Calculated properties

compound; space group; system; expt.; theory; remark; result
Rb2CrBr4; I4/mmm; -; -; r²SCAN; -; atomic volume 34.0 Å³ per atom
Zr2As; I4/mmm; -; -; PET-OMAD-S (machine-learned potential); -; lowest zone-centre optic mode frequency (negative when imaginary) 91.51 cm-1
LuAlNb2O8; Cm; -; -; r²SCAN; -; atomic volume 13.3 Å³ per atom
BaMnAs; P4/nmm; -; -; r²SCAN; doubtful: it relaxed to a cell whose proportions differ from the given one's by over 8%; atomic volume 30.6 Å³ per atom
BeZn3S4; I-42m; -; -; SG4; -; "C13 66.48 GPa; C33 115.3 GPa; C44 52.73 GPa; νH 0.296; longitudinal wave velocity of the polycrystalline aggregate 5.893 km s⁻¹; shear sound speed (polycrystalline) 3.170 km s⁻¹"
tilasite (CaMgAsO4F); -; at p = 8 GPa; -; RS-DDH; -; calculated electronic band gap 8.35 eV
LiSnAs; R-3m; -3% biaxial strain parallel to (10-10), zero out-of-plane strain; -; GGA-PBEsol; -; "elastic strain energy 13.38 meV atom⁻¹; mean biaxial stress (tension positive) -3.558 GPa"
rock-salt YAs; Fm-3m; -; volume 24.21 Å³/atom (diffraction); DFT-LDA; -; atomic volume 23.2 Å³ per atom